compound & space group & system & functional & remark & calculated Eg [eV] & experiment \\
\hline
As7AuIn8S32 & P1, no. 1 & - & HSE & - & 1.0 & - \\
CuIn5S8 & F-43m & - & HSE & - & 1.1 & CuIn5S8 (alloy, Fd-3m): band gap = 1.3 eV (optical absorption) \\
Mn7GaN2 & Fm-3m & - & r²SCAN & - & 0.0 & - \\
TiBe8Si7As4P12 & P1 & - & an optimally tuned hybrid with spin-orbit coupling & - & 1.6 & - \\
AlC3Ho3 & Pmma, no. 51 & - & HSE & 4f levels left out & 0.0 & - \\
Ga4K2O7 & P-31m, no. 162 & - & an optimally tuned hybrid with spin-orbit coupling & - & 6.1 & - \\
HoTe2Tl & R-3m, no. 166 & start: r²SCAN & GW (G0W0@r²SCAN) & 4f levels left out & 1.5 & - \\
Mg8N6Zn & P63/mcm, no. 193 & - & HSE & - & 2.2 & - \\
SrGa2O(BO3)2 & R-3c & - & HSE & - & 5.8 & - \\
CaTi2O5 & Pmmn & - & GGA-PBEsol & - & 3.0 & - \\
Al2CaO4 & P21, no. 4 & - & DD-r²SCANH & - & 8.1 & - \\
Hf3AuC2 & P63/mmc & - & HSE & - & 0.0 & - \\
LaMg3Sb3 & R-3, no. 148 & - & r²SCAN+rVV10 & - & 1.0 & - \\
Ge3Se2Te & P3m1, no. 156 & - & HSE & - & 0.8 & - \\
NbNi9Sn2 & P4/mmm, no. 123 & - & r²SCAN & - & 0.0 & - \\
BaO3Sr2 & P-3m1, no. 164 & - & PBE0 & - & 4.9 & - \\